Calculated properties

crystal	space group	functional	remark	result	observed
LaPd2Bi	Pmmn	DFT-r2SCAN	-	colour CIELAB (L*) 70; colour CIELAB (a*) 6; colour CIELAB (b*) 5; colour CIELAB (C*) 7	-
AcLi2O6Pu	#148	r2SCAN+U	-	energy above hull 33 meV/atom; density 6.91 g/cm³	-
BaCo2Ga5	#71	DFT-r2SCAN	-	shear modulus 42.0 GPa; Young's modulus 102 GPa; Poisson ratio 0.22; density 6.73 g/cm³; hydrostatic bulk modulus 56.8 GPa; universal anisotropy index 0.65	-
ordered Hf0.75Ti0.25S2	#166	r2SCAN+rVV10	-	energy above hull 21 meV/atom; cohesive energy 5.84 eV/atom; density 5.24 g/cm³; formation energy with spin-orbit coupling -1.711 eV/atom	-
PrRbTe4	#125	r2SCAN+rVV10	-	mean electron mass 0.52 electron masses	-
BaYMg2Au4	R-3m	DFT-r2SCAN	-	volume 23.9 Å³ per atom	-
C14H15BrN2O4	P21	r2SCAN+rVV10 shifted to the HSE06 gap	-	onset of direct absorption at 1 per μm 5.13 eV; calculated onset above band gap 0.13 eV; onset of direct absorption at 10 per μm 5.17 eV; direct absorption at 589 nm 0.00 per μm; efficiency of an ideal solar cell 0.5 μm thick by direct absorption 0.0 %	-
AlRu6Sc5	#71	DFT-r2SCAN	-	absorption of a small sphere in water (400 to 700 nm) 17 μm²/μm³; absorption of a small sphere in water (700 to 1350 nm) 6.3 μm²/μm³	-
Bi4Sb2S9	C2/c	r2SCAN+rVV10	-	mean Bader charge (Bi) 1.37 e; mean Bader charge (Sb) 1.31 e; mean Bader charge (S) -0.90 e	-
AlSbI6	C2/m	r2SCAN+rVV10	-	hole mass (at 20° from c) 2.0 m_e; hole mass (along b) 3.2 m_e; hole mass (at 20° from the normal to the bc plane) 5.3 m_e	-
Ag6AlZn4	#63	DFT-r2SCAN	-	interband ε2 (3 eV) 6.5; interband ε2 (5 eV) 3.2	-
As3Rh6SiSr	#187	DFT-r2SCAN	-	volume 15.5 Å³ per atom	-
FeNi3Al4	P4/mmm	DFT-r2SCAN	-	largest spin moment within a sphere 2.30 μB	-
Sc3SI4Br3	P3m1	r2SCAN+rVV10	-	mean electron mass 1.90 electron masses	-
Mo4Nb3W2	#164	DFT-r2SCAN	metallic, and in good metals electrons carry most of the heat	electronic thermal conductivity by Wiedemann Franz at 300 K 140 W/(m K); bulk over shear modulus 2.35; longitudinal sound speed 5.82 km/s; transverse sound speed 3.03 km/s; mean sound speed 3.39 km/s; Debye temperature 398 K; minimum lattice thermal conductivity 1.0 W/(m K)	-
C3ClO3Tc	#217	r2SCAN+rVV10	-	quadrupole coupling size (Cl) 10.4 MHz; highest NQR line (Cl) 5.21 MHz	-
Cl5FK2Re	#107	DFT-HSE06	-	calculated least direct gap 2.93 eV	-
Hf6Os7Al16	Fm-3m	DFT-r2SCAN	-	elastic constant (C11) 231 GPa; elastic constant (C12) 148 GPa; elastic constant (C44) 116 GPa	-
CaSb2Sn2	#63	r2SCAN+rVV10	-	resistivity times mean free path along worst axis 72.2 ×10⁻¹⁶ Ω m²	-
HfO15Pb5Ti4	#8	DFT-r2SCAN	-	field gradient Vzz (Hf) 15.4 ×10²¹ V/m²; field gradient's asymmetry (Hf) 0.24; quadrupole coupling size (Hf) 1253 MHz; highest NQR line (Hf) 267 MHz	-
Na6Sn2Zn	#12	DFT-r2SCAN	-	volume 28.0 Å³ per atom	volume = 28.26 Å³/atom (293 K, diffraction)
LaRuGa4	Cmcm	DFT-r2SCAN	-	volume 19.1 Å³ per atom	-
CaNiAs	P-6m2	DFT-r2SCAN	-	bulk modulus 82 GPa	-
C14H19NO2	#4	r2SCAN+rVV10	-	mean Bader charge (C) 0.15 e; mean Bader charge (H) 0.09 e; mean Bader charge (O) -1.23 e; mean Bader charge (N) -1.35 e	-
AuI7	#2	r2SCAN+rVV10	-	electrons per atom (filled shells, Au 5d) 9.4; band centre from the valence band top (filled shells, Au 5d) -4.41 eV; electrons per atom (filled shells, I 5p) 5.1; band centre from the valence band top (filled shells, I 5p) -2.07 eV	-
La2Pt2SbP	P3m1	DFT-r2SCAN	metallic, and in good metals electrons carry most of the heat	electronic thermal conductivity by Wiedemann Franz at 300 K 11 W/(m K); bulk over shear modulus 2.74; longitudinal sound speed 4.01 km/s; transverse sound speed 1.99 km/s; mean sound speed 2.23 km/s; Debye temperature 232 K; minimum lattice thermal conductivity 0.54 W/(m K)	-
IrPtRhV	#47	DFT-r2SCAN	-	calculated band gap with spin-orbit coupling 0.00 eV	-
CIn2NNb4	#164	DFT-r2SCAN	-	volume 15.7 Å³ per atom	-
C8H5N5	P-1	r2SCAN+rVV10	-	electron density of states mass 8.6 m_e; effective density of conduction states at 300 K 6.3e+20 per cm³; distance to the next conduction band 0.01 eV; hole mass 7.9 m_e; hole density of states mass 9.1 m_e; effective density of valence states at 300 K 6.9e+20 per cm³	-
Au2Pd3Zr2	#12	DFT-r2SCAN	-	elastic constant (C46) 7.6 GPa	-
Na2Sn(OH)6	R-3	r2SCAN+rVV10	-	gap slope with pressure 66.2 meV/GPa; calculated gap slope with log volume -2.40 eV; calculated least direct gap slope with log volume -1.79 eV; hydrostatic bulk modulus 36.2 GPa	-
AuMgZn	#189	DFT-r2SCAN	-	interband ε2 (3 eV) 4.1; interband ε2 (5 eV) 2.7	-